Simulation summary

Within G0W0 with spin-orbit coupling, rocksalt BaO [Fm-3m] is found to have a calculated bandgap of 3.87 eV. Experiment gives it a band gap of 3.98 eV (NaCl structure, 2 K, direct, at X). CsCuZrS3 [Cmcm] was studied in HSE06 hybrid DFT, where its calculated bandgap equals 1.50 eV. Experiment gives it a band gap of 1.42 eV (diffuse reflectance). chalcopyrite CdSnP2 [I-42d] was studied in G0W0 with spin-orbit coupling, where its calculated bandgap equals 1.10 eV. When CdSnP2 (I-42d) is measured, the band gap is 1.17 eV (chalcopyrite). Within HSE06 hybrid DFT, SiTeS [C2/m] is found to have a calculated bandgap of 2.15 eV. raspite-type PbWO4 was studied in HSE06 hybrid DFT, where its calculated bandgap equals 3.88 eV. In the lab, it shows an optical gap of 3.75 eV (6 K, exciton band from reflectance with Kramers-Kronig analysis). Within DD-RSH-CAM, Ca3AlN3 [P2_1/c] is found to have a calculated bandgap of 4.04 eV. n = 2 Ruddlesden–Popper Sr3Ti2O7 was studied in r2SCAN meta-GGA, where its calculated bandgap equals 2.35 eV. In experiments on it, the band gap is 3.44 eV (powder, 295 K, diffuse reflectance). Within HSE06 hybrid DFT, alpha-MoO3 [Pnma] is found to have a calculated bandgap of 3.30 eV. Measurements on MoO3 (Pnma) find a band gap of 2.8 eV (powder, diffuse reflectance). ScSeBr [Pmmn] was studied in HSE06 hybrid DFT, where its calculated bandgap equals 2.37 eV. BiIn2Se4 [Imma] was studied in r2SCAN+rVV10, where its calculated bandgap equals 0.00 eV. Within r2SCAN meta-GGA, skutterudite Sn3Ir2Te3 is found to have a calculated bandgap of 0.75 eV. RbInO [C2/m] was studied in DD-r2SCANH with spin-orbit coupling, where its calculated bandgap equals 1.79 eV. TlGaTe2 [I4/mcm] was studied in HSE06 hybrid DFT, where its calculated bandgap equals 1.01 eV. In the lab, TlGaTe2 (I4/mcm) shows a band gap of 1.2 eV (indirect). Li6UO6 [R-3m] was studied in HSE06 hybrid DFT, where its calculated bandgap equals 4.06 eV. ordered Cd0.75Zn0.25S [Pmn2_1] was studied in HSE06 hybrid DFT, where its calculated bandgap equals 2.44 eV. Within HSE06 hybrid DFT, Ho2O3 [C2/m] (remark: 4f levels left out) is found to have a calculated bandgap of 5.65 eV. In the lab, Ho2O3 (Ia-3) shows a band gap of 5.42 eV.